Simulation summary

formula	symmetry	case	functional	remark	ω_max(Γ) [cm-1]	measured
monoclinic Al2InP2Sb	Cm	-	PET-OMAD-S (machine-learned potential)	without LO-TO splitting	429	-
trigonal Hg5CdS2Te4	P3m1	-	r2SCAN	without LO-TO splitting	258	-
tetragonal intermetallic Ti2TaMoRh2	P4mm	-	r2SCAN	without LO-TO splitting	264	-
LiCa2CuO4	P4/mmm	-	MACE-MPA-0 (machine-learned potential)	without LO-TO splitting	626	-
tetragonal SiO2 (silica)	I41/amd	-	PBEsol	without LO-TO splitting	923	SiO2 (P42/mnm): highest zone-centre phonon 966.2 cm⁻¹ (Raman)
monoclinic InSbTe2	C2/m	-	SOGGA	without LO-TO splitting	166	-
trigonal intermetallic Ta5Cr	P-3m1	-	MACE-MPA-0 (machine-learned potential)	without LO-TO splitting	181	-
monoclinic SbIn3Se6	P21/m	-	SevenNet-l3i5+D3(BJ) (machine-learned potential)	without LO-TO splitting	215	-
beta-indium monoselenide	-	biaxially strained by +1% in the (0001) plane	rev-vdW-DF2	without LO-TO splitting	215	unstrained InSe (P63/mmc): highest zone-centre phonon 227 cm⁻¹ (micro-Raman at room temperature)
Ru2IrO6	P-3m1	-	MACE-MPA-0 (machine-learned potential)	without LO-TO splitting	554	-
rhombohedral Zn3Cd4S6Se	R3m	-	Stillinger-Weber (force field)	without LO-TO splitting	445	-
HfRu4Zn2Ge	P4/mmm	-	PBEsol	without LO-TO splitting	263	-